First-principles data

AlGa2B3N3As3 (P-62m) was studied in optB88-vdW, where its formation energy from the elements equals -0.03 eV per atom.

The (100) surface of PtNiGeSi (P21) (9.7 Å film) was studied in PBE, where its N(E) within ~0.2 eV of E_F equals 0.464 states/eV per atom.

Within LDA, trigonal HfSeTe (P3m1) is found to have a N(E) within ~0.2 eV of E_F of 0.246 states/eV per atom and an avg. Fermi velocity v_F of 4.259 10⁵ m/s.

monoclinic NbTaLu₆O₁₄ (C2/m) was studied in MACE-MPA-0 (machine-learned potential) (remark: doubtful: the cell and its end members may not have kept one structure), where its enthalpy of mixing ΔH_mix from the Cmcm end members Lu₃NbO₇ and Lu₃TaO₇ equals -0.493 meV atom⁻¹.

Within r²SCAN, hexagonal PbAg₃Y₃Si₂ (P-6) (remark: doubtful: it includes the strain energy of another functional's geometry) is found to have an enthalpy of mixing ΔH_mix from the P-62m end members YAgPb and YAgSi of 30.4 meV atom⁻¹.

Within PBE, trigonal Ti₃SrBa₂O₉ (P-3m1) is found to have an elastic Debye temperature θ_D of 612.8 K.

Within PET-OMAD-S (machine-learned potential), a (11-20)-oriented surface of trigonal ZnMgO₂ (P3m1) (6.5 Å film) is found to have a specific surface energy of 1.25 J/m2.

A neutral zirconium self-interstitial (Zrᵢ) in orthorhombic TiZrSi₂ (Pmn2₁) (32-atom cell) was studied in r²SCAN, where its N(E) within ~0.4 eV of E_F equals 0.357 states/eV per atom.

Within HSE06@PBE, the (100) surface of stishovite (SiO2) (P42/mnm) (6.4 Å film) is found to have a calculated VBM–CBM gap of 6.46 eV. In the lab, bulk SiO2 (P42/mnm) shows an optical gap of 8.75 eV (single crystal, 290 K, optical absorption threshold).

Within PET-OMAD-S (machine-learned potential), the (110) surface of TaWMo2 (Fm-3m) (9.0 Å film) is found to have a specific surface energy of 3.14 J/m2.

Mo6PtAl (Pm-3) was studied in PBEsol, where its cell parameter a equals 4.936 Å.

Within MACE-MPA-0 (machine-learned potential), monoclinic Al₄In₃PAs₆ (Cm) is found to have a formation energy from the elements of -0.38 eV per atom.